First-principles data

1. Sn2TeSe6, sheet: HLE17 VBM depth below vacuum 7.12 eV
2. AgBiSF₂(110) slab in Cmcm, 11.0 Å thin film: vdW-DF-cx VBM depth below vacuum 6.12 eV
3. GaBN₂(112̄0) slab in P3m1, 8.6 Å thin film: mTASK VBM depth below vacuum 4.94 eV
4. CdSnS₂ (cadmium tin sulfide) in P6₃mc, (112̄0) surface plane, 6.0 Å thin film: DFT (LDA) VBM depth below vacuum 5.36 eV
5. LiTl₂TiCl₆ (lithium thallium titanium chloride) in R3̄, (101̄0) surface plane, 6.0 Å thin film: DFT-HSE06 VBM depth below vacuum 6.11 eV
6. TlGeF₂Br in P2₁/m, freestanding sheet, 3 monolayers: rVV10 VBM depth below vacuum 5.89 eV
7. Pb₅SSe₃Te(100) slab in I4mm, 8.7 Å thin film: DFT-HSE06 VBM depth below vacuum 4.87 eV
8. cubic zinc peroxide(001) slab, 4.9 Å thin film: WC VBM depth below vacuum 5.37 eV
9. Ba3MoO6 in C2/m, (010) surface, 12.1 Å film: HISS (remark: doubtful: the cells may differ in a second way, such as a distortion that only some of them made, so their differences needn't come from the stated change) VBM depth below vacuum 5.98 eV
10. LaPbO2Cl in P21/m, (010) surface, 8.2 Å film: HSE12 VBM depth below vacuum 5.85 eV
11. AgZn₂GaS₄ (silver zinc gallium sulfide), (100)-oriented film, t_film ≈ 11 Å, surface ∥ parent {110}_tet, Te replacing the outermost S: DFT-r2SCAN VBM depth below vacuum 5.59 eV
12. Rh2O3(II)-type ferric oxide(100) slab in Pbcn, 3.4 Å thin film: DFT-HSE06 VBM depth below vacuum 5.92 eV [experiment: Fe2O3 (hematite (alpha, corundum type), R-3c): ionisation energy 6.6 eV (film, photoelectron spectroscopy)]
13. In₄AlPSb₄(100) slab in Imm2, 8.9 Å thin film: DFT-PBEsol VBM depth below vacuum 4.75 eV
14. SrHN(110) slab in I4mm, 10.6 Å thin film: DFT-HSE06 VBM depth below vacuum 2.90 eV
15. MgCdZn3Te5 in Cm, (010) surface, 8.8 Å film: HISS+SOC VBM depth below vacuum 5.95 eV
16. KNaCu₂Te₂ (potassium sodium copper telluride) in P3̄m1, (112̄0) surface plane, 6.6 Å thin film: SCAN+rVV10 VBM depth below vacuum 4.52 eV